| Crystal | Symmetry | System | Functional | Remark | Result | measured |
|---|---|---|---|---|---|---|
| Ga$_{2}$AlAs$_{2}$Sb | I$\bar{4}$m2, no. 119 | (100) surface, film 6.3 angstroms in thickness | DFT (PBE) | - | electron affinity 4.72 eV | - |
| zinc-blende GaN | F-43m | (110) surface, 14.6 Å film | DFT (r2SCAN) | - | ionization potential (IP) 5.92 eV | GaN (P63mc): ionisation energy = 7.5 eV (p-type; sum of electron affinity and band gap) |
| Y$_{2}$Sc$_{2}$In$_{3}$N$_{7}$ | Imm2, no. 44 | - | DFT (LDA) | doubtful: it includes the strain energy of another functional's geometry | E$_{form}$ -1.43 eV per atom | - |
| MgO | - | - | revTPSS | - | volume 9.4 Å³/atom | volume = 9.34 Å³/atom (diffraction) |
| BAlN$_{2}$ | Pmn2$_{1}$, no. 31 | (010) surface, film 15.1 angstroms in thickness | DFT (PBEsol) | - | ⟨d$_{NN}$⟩ 1.637 Å; extent of the slab's atomic coordinates along the surface normal 14.14 Å; shortest nearest-neighbor distance 1.535 Å | - |
| InAl2As3 | P3m1 | under -1% of biaxial strain in the (0001) plane ({111} on the underlying cubic axes) | DFT (LDA) | - | calculated largest gap near E$_{F}$ 0.690 eV; calculated HOMO-LUMO energy gap ΔE$_{HL}$ 0.690 eV | - |
| TaTiO4 | Cmmm | - | BLYP | - | DOS within ~0.4 eV of E$_{F}$ 0.514 states/eV per atom; spin polarization around the Fermi energy 46.12 %; maximum atom-resolved spin moment 0.478 μB | - |
| AlF$_{3}$ | Pm$\bar{3}$m, no. 221 | neutral fluorine vacancy defect (VF), periodic cell with 32 atoms | PBE+D3(BJ) | - | net magnetic moment of the simulation cell (spin only) 1 μB; maximum atom-resolved spin moment 0.076 μB | - |
| tetragonal PtS | - | (001) biaxial strain, ε$_{∥}$ = -0.75% | PBE0@PBE | - | calculated largest gap near E$_{F}$ 2.196 eV; calculated HOMO-LUMO energy gap ΔE$_{HL}$ 2.196 eV | unstrained PtS (P42/mmc): optical gap = 1.4 eV (at an unstated temperature, by diffuse reflectance) |
| InGaO$_{3}$ | R$\bar{3}$, no. 148 | (0001) surface, film 9.5 angstroms in thickness | DFT (PBEsol) | doubtful: it includes the strain energy of another functional's geometry | surface energy γ 1.13 J/m^2 | - |
| In$_{5}$P$_{3}$Bi$_{2}$ | I$\bar{4}$m2, no. 119 | (100) surface, film 4.4 angstroms in thickness | DFT (r2SCAN) | doubtful: it includes the strain energy of another functional's geometry | surface energy γ 0.38 J/m^2 | - |
| TiSe | Pnma, no. 62 | (001) surface, film 6.3 angstroms in thickness | DFT (LDA) | doubtful: it includes the strain energy of another functional's geometry | surface energy γ 1.08 J/m^2 | - |